Computed values

Li5Fe2Al3O10 (C2/m) by r2SCAN+U => modulus of rigidity 96.9 GPa, tensile modulus 238 GPa
Cu2ZnO3 (F222), pair: Cu Zn by PET-OMATPES scaled to r2SCAN+rVV10, in a cluster expansion on structures that the potential relaxed and DFT didn't => order–disorder temperature T_OD from a cluster expansion fitted to ML-potential energies and scaled to DFT 3692 K, antisite fraction at 1000 K (MLIP cluster expansion scaled to DFT) 0.8 %, chemical ordering energy from a cluster expansion fitted to a machine-learning potential and rescaled to DFT 103 meV atom⁻¹
CaSn2P2 (P6_3/mmc) by optB86b-vdW => volume 28 Å^3/atom
RbCrF4 (P4/mmm) by r2SCAN+rVV10 => crystallographic density D_x 3.86 g/cm^3, E_compound − E_competing phases 19 meV atom⁻¹, crystal binding energy relative to isolated atoms 4.51 eV per atom
MnHPO4 (C2/c) by r2SCAN+U => volume 11 Å^3/atom
Na5Bi4Se9 (C2/m) by the learned potential PET-OMATPES, at its own relaxed structure and not DFT's => equilibrium volume predicted by a machine-learned interatomic potential 26.69 Å^3/atom, MLFF-predicted E_form after MLFF relaxation -0.861 eV per atom, MLIP energy above competing phases (MLIP-relaxed structures) 19 meV atom⁻¹
Fe3SiO5 (C2/m) by r2SCAN+U => volume 11 Å^3/atom
CuAuCl4 (P2/c) by r2SCAN+D4 => heat of formation -0.6 eV per atom
Ta2Ge (Pnma) by PBE => crystallographic density D_x 14.03 g/cm^3, E_compound − E_competing phases 3 meV atom⁻¹, crystal binding energy relative to isolated atoms 6.99 eV per atom, density of states at the Fermi energy 0.38 per eV per atom
Cs2LiAuCl6 (I4/mmm) by HSE06 => calculated E_g 2.3 eV
Y6NiCd2 (Immm) by the learned potential PET-OMATPES, at its own relaxed structure and not DFT's => equilibrium volume predicted by a machine-learned interatomic potential 27.56 Å^3/atom, MLFF-predicted E_form after MLFF relaxation -0.255 eV per atom, MLIP energy above competing phases (MLIP-relaxed structures) 58 meV atom⁻¹
GaAlO3 (R3c) by PBE => incompressibility 214 GPa
GeSbAs2Te (P1) by vdW-DF3-opt2 => volume 26 Å^3/atom
Ir2NiSi (Pnma) by r²SCAN => crystallographic density D_x 15.06 g/cm^3, crystal binding energy relative to isolated atoms 6.30 eV per atom, density of states at the Fermi energy 0.274 per eV per atom
AgBiP2S6 (P-1) by HSE06 => calculated E_g 1.9 eV [lab value: band gap 1.7 eV (powder, 295 K, diffuse reflectance)]
CaPbCdCl6 (P-6) by r²SCAN => electronic part of the relative permittivity at the r²SCAN level 4.32
Pt3Au (Pm-3m) by r²SCAN => volume 16 Å^3/atom
NaMnInS3 (P6_3mc) by r²SCAN => heat of formation -1.1 eV per atom
Dy3ScS6 (R-3) by r²SCAN => crystallographic density D_x 4.81 g/cm^3
Na4CoO4 (P-421c) by r²SCAN => crystallographic density D_x 3.09 g/cm^3, E_compound − E_competing phases 43 meV atom⁻¹, crystal binding energy relative to isolated atoms 3.74 eV per atom [lab value: Na4CoO4 (triclinic, P-1): density 2.87 g/cm³ (directly measured, not X-ray density)]
MgTiN2 (Fd-3m) by r²SCAN => calculated smallest direct band-gap energy E_g,dir 0.37 eV
half-Heusler NaZnAs by r2SCAN+rVV10 => magnetic moment per atom 0.0 μ_B/atom
As2SO4F4 (P-4) by r2SCAN+rVV10 => volume 15 Å^3/atom
Na3YCl6 (Fm-3m) by r2SCAN+rVV10 => heat of formation -2.2 eV per atom